Q: What does PET-OMAD-S (machine-learned potential) give for ordered ZnS0.8Te0.2 (#156) (uniaxial strain ε = -3% along [1-100])?
A: The lowest optical phonon at the zone centre (negative if imaginary) is 21.11 cm⁻¹.

Q: What does MACE-MPA-0 (machine-learned potential) give for Ga2Sc2BN5 (#44)?
A: The lowest optical phonon at the zone centre (negative if imaginary) is -395.0 cm⁻¹.

Task: estimate the GFN1-xTB (tight binding) result for Ga4AlBAs6 (#156).
Answer: elastic constant C44 27.74 GPa, Poisson's ratio (Hill average) 0.303, Vickers hardness (empirical estimate) 4.650 GPa, longitudinal speed of sound in a polycrystal 4.727 km/s, transverse speed of sound in a polycrystal 2.514 km/s and elastic Debye temperature 299.6 K

Q: What does LDA give for wurtz-stannite Cu2CdSiSe4?
A: The computed band gap is 0.28 eV.

Q: What does PBEsol give for ordered Ba0.75Sr0.25Cl2 (#221)?
A: The mean electronic relative permittivity is 3.042, the mean lattice thermal conductivity at 300 K is 2.016 W/(m K), the mean lattice thermal conductivity at 300 K with a single isotope of each element is 2.029 W/(m K), the long-wavelength refractive index (mean over directions) is 1.744 and the birefringence (extraordinary less ordinary index) is 0.000.

Task: estimate the B1WC result for Hg3Zn3Se4Te2 (Cm).
Answer: computed band gap 0.68 eV

Task: estimate the PBEsol result for KInO2 (potassium indium oxide) (#160).
Answer: formation energy -1.64 eV per atom

Q: What does revPBE0 give for GaNbO4 (gallium niobium oxide) (#109)?
A: The computed band gap is 4.26 eV.

Task: estimate the CAM-B3LYP+SOC result for YLu2F3Br6 (#12).
Answer: computed band gap 7.73 eV

Q: What does LDA give for ZnSnO3 (C2/m) (remark: doubtful)?
A: The hole mass (harmonic mean over directions) is 2.788 m_e.

Task: estimate the PBEsol result for CoGa2S4 (cobalt gallium sulfide) (#82).
Answer: largest spin moment on one atom 2.103 μB

When CuCNS (P63mc) is measured, the band gap is 3.6 eV.
Task: estimate the rSCAN result for hexagonal beta-CuCNS.
Answer: computed band gap 2.19 eV

As measured, CaO (Fm-3m) has a volume of 13.92 Å³/atom (298 K, diffraction).
Q: What does rev-vdW-DF2 give for lime (CaO)?
A: The volume is 13.7 Å³ per atom.

Task: estimate the SOGGA11 result for the Mg-Hf-In compound Mg2HfIn (#123).
Answer: volume 22.5 Å³ per atom

Q: What does r2SCAN+D3(BJ) give for the Pt-Ag compound PtAg (#70)?
A: The volume is 15.9 Å³ per atom.

Q: What does r²SCAN give for Sr2LaNbO6 (strontium lanthanum niobium oxide) (#225)?
A: The volume is 15.9 Å³ per atom.

Q: What does PBEsol give for the W-Pt-Ag compound WPtAg (#129) (+1.2% biaxial strain parallel to (001))?
A: The density of states within about 0.2 eV of the Fermi level is 0.394 states/eV per atom, the energy relative to the unstrained cell is 5.271 meV/atom and the mean in-plane stress, positive in tension is 4.388 GPa.

Task: estimate the HISS result for the W-Ag compound WAg5 (#155).
Answer: elastic constant C33 191.6 GPa, elastic constant C44 16.11 GPa, Poisson's ratio (Hill average) 0.370, longitudinal speed of sound in a polycrystal 3.838 km/s, transverse speed of sound in a polycrystal 1.741 km/s and elastic Debye temperature 227.1 K

Task: estimate the r²SCAN result for antifluorite Ca2Sn (+2% axial strain along [001] at fixed cross-section).
Answer: mean distance to the nearest neighbour 3.293 Å, shortest distance from Ca to its first shell of neighbours 3.293 Å and longest distance from Ca to its first shell of neighbours 3.293 Å

Q: What does r2SCAN-L give for ScNi6P4 (P-6m2)?
A: The computed band gap is 0.00 eV.

Task: estimate the PBEsol result for WPtRh (I4mm).
Answer: bulk modulus 292 GPa

Q: What does evGW@r2SCAN give for HfSSe (#156) (-4.5% biaxial strain parallel to (0001))?
A: The computed band gap is 0.98 eV.

Task: estimate the rVV10 result for Sr2CdI6 (strontium cadmium iodide) (#162) (at 1.5 gigapascals).
Answer: volume 39.3 Å³ per atom

Experimentally, unstrained SiS2 (Ibam) has a volume of 24.96 Å³/atom (diffraction).
Task: estimate the SevenNet-l3i5+D3(BJ) (machine-learned potential) result for orthorhombic SiS2 (uniaxial strain ε = -1.5% along [010]).
Answer: volume 23.2 Å³ per atom